crystal; symmetry; case; method; remark; result; experimental value
ordered CsAlBr1.5Cl1.5; Fmm2; -; DFT (PBEsol); -; volume 30 Å³ per atom; -
MgSiO3 (magnesium metasilicate); Pmn21; at 2 GPa; DFT (PBE); -; volume 14 Å³ per atom; MgSiO3 (Pbca) at ambient pressure: volume = 10.42 Å³/atom (diffraction)
ordered ZrSe1.5S1.5; -; freestanding sheet, biaxial in-plane strain ε = +2%; DFT-LDA; -; "⟨d_NN⟩ 2.408 angstrom; distance between the outermost atomic planes 6.083 angstrom; min. Se–1NN distance 2.241 angstrom; longest Se–X distance (X = first-shell neighbor) 2.815 angstrom"; -
D022 vanadium trialuminide; I4/mmm; (001) plane strained biaxially by +3.6%; DFT-LDA; -; volume 15 Å³ per atom; -
rock-salt KBr; Fm-3m; -; PBE+D3; -; volume 37 Å³ per atom; volume = 35.94 Å³/atom (diffraction)
SnCdO2; P21/m; -; PBE+D3(BJ); -; average distance from the Cd site to its 4 nearest neighbors 2.306 angstrom; -
ordered In0.25Ga0.75N; P-4m2; (001) plane strained biaxially by +2.4%; DFT-LDA; -; calculated band-gap energy 0.9 eV; In0.25Ga0.75N (alloy, wurtzite, P63mc): band gap = 2.71 eV (film, spectroscopic ellipsometry)
GeSi2N4; Cc; (001) plane strained biaxially by +2%; HSE06@PBE; -; calculated band-gap energy 4.4 eV; -
GdGa2AlO6; Cm; -; MACE-MPA-0 (machine-learned potential); -; frequency of the lowest Γ-point optical mode (negative values denote imaginary frequencies) 62.99 cm⁻¹; -
3C-SiC; F-43m; -; SevenNet-l3i5+D3(BJ) (machine-learned potential); -; E_form -0.3 eV per atom; formation enthalpy = -62.7 kJ/mol, or -0.325 eV/atom (3C, 298 K)
SnHfS4; P-3m1; -; rev-vdW-DF2; -; harmonic mean of the directional hole effective masses 0.751 m0; -
diamond-cubic germanium; Fd-3m; -; MACE-MPA-0 (machine-learned potential); -; "VRH shear modulus G 42.89 GPa; isotropic Young's modulus in the Voigt–Reuss–Hill (VRH) scheme 107.8 GPa; elastic stiffness constant C11 113.8 GPa; elastic stiffness constant C12 53.97 GPa; elastic stiffness constant C44 54.64 GPa; Poisson's ratio ν_H in the Hill approximation 0.257"; shear modulus = 54.6 GPa, Young's modulus = 128 GPa, C11 = 129.2 GPa (single crystal, 273 K, high purity), C12 = 48 GPa (diamond), C44 = 68 GPa (single crystal, 298 K, adiabatic), Poisson's ratio = 0.27 (298 K)
ZnSiN2 (zinc silicon nitride); R3m; -; PBE+D3(BJ); -; harmonic mean of the directional hole effective masses 0.575 m0; -
ordered HfW0.5Mo1.5N3; P3m1; at 3 GPa; WC; -; density of electronic states g(E) within roughly 0.4 eV on either side of the Fermi level 0.396 states/eV per atom; -
Ni3Ag3Sn2; Pm; -; LAK; doubtful: it includes the strain energy of another functional's geometry; E_form 0.2 eV per atom; -
inverse perovskite Ca3SnO; -; -; DFT (PBEsol); -; volume 22 Å³ per atom; volume = 22.59 Å³/atom (diffraction)